{"compound": "Cu2Sb-type MnAlGe", "space_group": "P4/nmm", "system": "-0.5% uniaxial strain along [100]", "method": "DFT (PBEsol)", "electronic DOS in a window of about ±0.2 eV centered on the Fermi energy [states/eV per atom]": 0.566, "spin polarisation in the vicinity of the Fermi level [%]": -45.07, "maximum site-projected spin moment [μ_B]": 1.805, "energy relative to the unstrained structure [meV atom⁻¹]": 0.100, "uniaxial stress σ (positive in tension) [GPa]": -0.550, "lab value": "unstrained MnAlGe (P4/nmm): ordered moment 1.4 μB (powder, for Mn, neutron diffraction)"}
{"compound": "ordered In0.8Ga0.2P0.8As0.2", "space_group": "I-4m2, #119", "method": "WC", "harmonic average of the effective mass of holes over crystal directions [m0]": 0.091}
{"compound": "W2MoCo", "space_group": "R-3m, #166", "method": "EAM (force field)", "min. optical phonon freq. at Γ (imag. as negative) [cm⁻¹]": 54.74}
{"compound": "Au12Zn3Cu", "space_group": "Im-3m, #229", "method": "LDA (VWN)", "remark": "doubtful: the k-mesh, or the interpolation on it, may be too coarse", "electronic DOS in a window of about ±0.4 eV centered on the Fermi energy [states/eV per atom]": 0.336}
{"compound": "YCo", "space_group": "Cmcm, #63", "method": "DFT (PBEsol)", "electronic DOS in a window of about ±0.2 eV centered on the Fermi energy [states/eV per atom]": 0.968, "Fermi-surface average of v_F [10⁵ m/s]": 1.727}
{"compound": "Pt2TaS6", "space_group": "C2/m", "method": "TM", "electronic DOS in a window of about ±0.2 eV centered on the Fermi energy [states/eV per atom]": 0.567}
{"compound": "bilayer nickelate La3Ni2O6", "system": "at 4 gigapascals", "method": "BEEF-vdW", "electronic DOS in a window of about ±0.4 eV centered on the Fermi energy [states/eV per atom]": 0.429}
{"compound": "LiICl2", "space_group": "P63/mmc, #194", "method": "r2SCAN meta-GGA", "formation energy [eV per atom]": -1.13}